DFT results

PBEsol, at 300 K with vibrations gives Dy2 Mg1 Si2 (space group P4/mbm) a volume at 300 K with vibrations by PBEsol of 21.18 Å³ per atom. Experiment gives Dy2 Mg1 Si2 (P4/mbm) a volume of 21.36 Å³/atom (diffraction).
DFT (r2SCAN) predicts that Cs2TiOF4 (space group P4mm) has a calculated band gap of 4.64 eV.
DFT (r2SCAN) predicts that Mg1 Rb2 S4 Si1 (space group C2) has a volume of 29.0 Å³ per atom.
DFT-PBEsol gives Al1 Ga2 Zr1 (space group I4/mmm) a resistivity at 300 K of a square wire 8 nm wide of 24.2 μΩ cm.
DFT (r2SCAN) predicts that suolunite (Ca2Si2O5(OH)2·H2O) has a density of 2.72 g/cm³, an energy above competing phases of -1 meV/atom and a cohesive energy of 5.29 eV/atom. When it is measured, the density is 2.69 g/cm³ (suolunite, calculated from X-ray cell).
DFT (r2SCAN) predicts that RhCuBe2 (space group Fm-3m) has a logarithmic mean energy of the phonons that couple in r2SCAN of 24.0 meV and a product of λ and the phonons' mean square energy in r2SCAN of 400 meV².
DFT (r2SCAN) predicts that VMoS3 (space group P21/m) has a density of 4.78 g/cm³ and a cohesive energy of 4.84 eV/atom.
DFT (r2SCAN) gives Li2MgAu3 (space group P4/mmm) a phonon-limited resistivity at 300 K of 7.5 μΩ cm.
r2SCAN+rVV10 gives Cs1 K1 Pt1 (space group P63/mmc) a magnetic moment of 0.00 μB per atom.
DFT (r2SCAN) gives B2 Y3 (space group P-6m2) (remark: the magnetic order is undecided) a largest atomic moment of 0.30 μB, a magnetisation of 0.08 T, a size of the spin polarisation at Fermi level of 18 % and a lead of parallel spins over the best other order of 0.0 meV per magnetic atom.
r2SCAN+U predicts that inverse spinel nickel(II) aluminate (space group Imma) has a calculated least direct gap of 2.99 eV.
PBEsol, from the elastic constants gives Co1 Ga1 La2 O6 (space group R-3) a longitudinal sound speed of a polycrystal of 5.86 km/s, a shear sound speed of a polycrystal of 2.54 km/s and a Debye temperature from the elastic constants of 366 K.
r2SCAN+rVV10 predicts that As2 S17 Zn14 (space group Amm2) has a formation energy of -0.82 eV per atom.
hybrid DFT (HSE06) gives Al1 Au1 S2 (space group I-42d) a calculated band gap of 1.91 eV.
DFT (r2SCAN) predicts that N1 Pd1 Sc1 Zr1 (space group Cmcm) has a magnetic moment of 0.00 μB per atom.
DFT (r2SCAN) gives As2 La1 Mg2 (space group P-3m1) a phonon-limited resistivity at 300 K of 65.3 μΩ cm.
DFT (r2SCAN) predicts that Al1 B3 (space group R-3m) has a density of 2.73 g/cm³, an energy above competing phases of 105 meV/atom, a cohesive energy of 5.49 eV/atom and a states at Fermi level of 0.21 per eV per atom.
DFT-PBEsol gives full-Heusler ScNi2In a logarithmic mean energy of the phonons that couple of 13.4 meV and a product of λ and the phonons' mean square energy of 81 meV².
PBEsol, from the optical spectrum predicts that Mg3Ge (space group Fm-3m) (wavelength: 250, thickness: 10) has a plasma energy of the free electrons of 7.18 eV.
DFT (r2SCAN) predicts that Sb3 Sn1 Ti2 (space group Fmm2) has a formation energy of -0.36 eV per atom.
time-dependent r2SCAN predicts that Be4 Ir4 Os1 Pt1 (space group P4/mmm) has a main peak of electron energy loss by TDDFT of 29.0 eV.
DFT (r2SCAN) gives Au1 Bi1 O3 (space group Pnma) a Debye mean of the sound speeds of 1.92 km/s, a highest sound speed in any direction of 3.51 km/s, a lowest sound speed in any direction of 1.09 km/s, an acoustic impedance of a polycrystal of 27.9 MRayl and a least lattice thermal conductivity at 300 K by Cahill's model of 0.55 W/(m K).
DFT-PBEsol gives PdPtPo2 (space group P-3m1) a logarithmic mean energy of the phonons that couple of 8.6 meV, a London penetration depth without defects of 38 nm, a coherence length without defects of 631 nm, a spread of the superconducting gap over the Fermi surface of 44 % and a product of λ and the phonons' mean square energy of 56 meV².
r2SCAN+rVV10 predicts that Ag1 I1 Te2 Tl4 (space group I4/mcm) has a formation energy of -0.34 eV per atom.
DFT (r2SCAN) gives Li1 Mo1 Zn6 (space group Fm-3m) a density of 7.32 g/cm³, an energy above competing phases of -41 meV/atom, a cohesive energy of 2.17 eV/atom and a states at Fermi level of 0.15 per eV per atom.
r2SCAN+rVV10 predicts that BeP2O6 (space group P1) has a calculated least direct gap of 6.90 eV.
at 0 K, r2SCAN predicts that dipotassium triselenide (K2Se3) (space group Cmc21) has a largest clamped Pockels coefficient r of 39.68 pm/V, a clamped n³r in the best direction of 618.9 pm/V and a largest clamped n³r over the permittivity along the field of 64.95 pm/V.
r2SCAN+rVV10 gives Cl1 I1 Zr1 (space group C2/m) a calculated band gap of 0.64 eV.
r2SCAN+rVV10 gives B1 Pr2 Pt8 (space group Amm2) a highest plasma frequency of any direction of 4.53 eV and a difference between the highest and the lowest plasma frequency of 1.94 eV.
HSE06, of the electrons alone, at long wavelengths gives Y2Zr3O9 (space group P1) a refractive index of 2.051 and a birefringence of 0.027.
r2SCAN+rVV10 predicts that Se4 Si1 Zr1 (space group Cmc21) has a volume of 23.9 Å³ per atom.
DFT (r2SCAN) gives LaIrSiN (space group P4/nmm) a lowest plasma frequency of any direction of 3.76 eV, a highest plasma frequency of any direction of 4.01 eV, a root-mean-square Fermi velocity of 6.02 10⁵ m/s, a resistivity times mean free path of 20.3 10⁻¹⁶ Ω m², a resistivity times mean free path, along the best axis of 20.1 10⁻¹⁶ Ω m² and a resistivity times mean free path, along the worst axis of 20.4 10⁻¹⁶ Ω m².